| formula | space group | case | method | remark | result | measured |
|---|---|---|---|---|---|---|
| Mg2CdZn3O6 | Cm | - | MACE-MPA-0+D3(BJ) (machine-learned potential) | - | volume 12.7 Å3/atom | - |
| Pb2SbI | P3m1 | - | DFT-PBEsol | - | calculated energy band gap 0.25 eV | - |
| 4H-zinc(II) sulfide | - | - | PBEsol+D3(BJ) | doubtful: it includes the strain energy of another functional's geometry | ΔE (vs. R3m phase) 0.47 meV atom⁻¹ | - |
| Mg2ZnO3 | P-3m1 | -2.4% uniaxial strain along [0001] | rigid-ion Morse (force field) | - | energy relative to the unstrained structure 4.608 meV atom⁻¹; stress along the uniaxial loading direction (positive for tension) -6.466 GPa | - |
| BaCdSb2 | I4/mmm | - | PET-OMat-S (machine-learned potential) | - | heat of formation -0.60 eV atom⁻¹ | - |
| ordered MgSn0.5Ge0.5N2 | Pc | +0.75% biaxial strain in the (100) plane | DFT-PBE | - | largest Sn–ligand distance in the first coordination shell 2.102 Å; strain component in the direction normal to (100) -0.489 % | - |
| layered hexagonal aluminium nitride | - | - | DFT-PBE | - | calculated energy band gap 3.24 eV | AlN (phase not stated): band gap = 6.28 eV (5 K, direct, optical absorption) |
| HfSSe | R3m | - | PBE+D3(BJ) | - | mh* (harmonic average over directions) 0.332 m_0 | - |
| NiZnV2O7 | C2 | - | DFT-r2SCAN | - | largest local magnetic moment (spin contribution) 1.670 μB | - |
| NbZr2Te6 | C2/m | - | PET-OMat-S (machine-learned potential) | - | K0 14 GPa | - |
| zincblende Si0.5Ge0.5 | F-43m | +1% uniaxial strain along [111] | PET-OMAD-S (machine-learned potential) | - | lowest optical phonon frequency at Γ (imaginary shown as negative) 397.2 cm-1 | - |
| BaCu2Se2 | I4/mmm | - | HSE03 | - | calculated energy band gap 1.09 eV | BaCu2Se2 (Pnma): band gap = 1.63 eV (diffuse reflectance) |
| cubic zirconium oxide | - | - | PET-OMAD-S (machine-learned potential) | without LO-TO splitting | maximum zone-center phonon frequency (no LO-TO splitting) 561 cm-1 | ZrO2 (monoclinic, P21/c): highest zone-centre phonon = 753 cm⁻¹ (powder, Raman spectroscopy) |
| Li2SrCdSb2 | Pmc21 | - | PET-MAD-S 1.6 (machine-learned potential) | - | G_VRH 18.12 GPa; VRH Young's modulus 44.31 GPa; polycrystalline Poisson's ratio ν (Hill average) 0.223; longitudinal sound velocity vl (polycrystalline) 3.256 km s⁻¹; shear sound speed (polycrystalline) 1.945 km s⁻¹; θD^el 215.2 K | - |
| tungstic oxide | P-421m | +2.4% biaxial strain in the (001) plane | DFT-PBE | - | calculated smallest direct gap 1.746 eV | unstrained WO3 (P21/c): smallest direct gap = 3.5 eV (direct optical gap, photoelectrochemical) |
| ordered CuAl0.5Ga0.5O2 | P-3m1 | - | SevenNet-l3i5 (machine-learned potential) | - | volume 10.8 Å3/atom | - |